When Sr5Al3F19 (#87) is calculated with r²SCAN+U ΔSCF, scaled to measurement, the estimated E_abs (Ce³⁺, lowest 4f→5d) is 4.51 eV.

We ran r²SCAN+U ΔSCF, scaled to measurement on Sr3B2S6 (#167) and found that its estimated E_abs (Ce³⁺, lowest 4f→5d) is 2.94 eV.

When strontium oxyorthosilicate (#140) is calculated with r²SCAN+U ΔSCF, scaled to measurement, the estimated E_abs (Ce³⁺, lowest 4f→5d) is 2.81 eV.

When Ba2CuScO4 (#123) is calculated with r²SCAN+U ΔSCF, scaled to measurement, the estimated E_abs (Ce³⁺, lowest 4f→5d) is 2.18 eV.

We ran PBEsol ΔSCF, scaled to measurement on NaLaP2S6 (P-31c) and found that its estimated E_abs (Ce³⁺, lowest 4f→5d) is 2.87 eV.

When Ba3SrSb2O9 (#2) is calculated with r²SCAN+U ΔSCF, scaled to measurement, the estimated E_abs (Ce³⁺, lowest 4f→5d) is 3.15 eV.

When Cs3Sr2H7 (#139) is calculated with r²SCAN+U ΔSCF, scaled to measurement, the estimated E_abs (Ce³⁺, lowest 4f→5d) is 2.38 eV.

When CF-type calcium monoaluminate is calculated with r²SCAN+U ΔSCF, scaled to measurement, the estimated E_abs (Ce³⁺, lowest 4f→5d) is 2.65 eV.

When Gd3BiO4Br4 (#38) is calculated with r²SCAN+U ΔSCF, scaled to measurement, the estimated E_abs (Ce³⁺, lowest 4f→5d) is 3.35 eV.

We ran r²SCAN+U ΔSCF, scaled to measurement on BaBeSiO4 (Cm) and found that its estimated E_abs (Ce³⁺, lowest 4f→5d) is 4.02 eV.

When LiSrMgGaS4 (#82) is calculated with r²SCAN+U ΔSCF, scaled to measurement, the estimated E_abs (Ce³⁺, lowest 4f→5d) is 3.17 eV.

We ran r²SCAN+U ΔSCF, scaled to measurement on Ca3Se2Cl2 (#166) and found that its estimated E_abs (Ce³⁺, lowest 4f→5d) is 2.76 eV.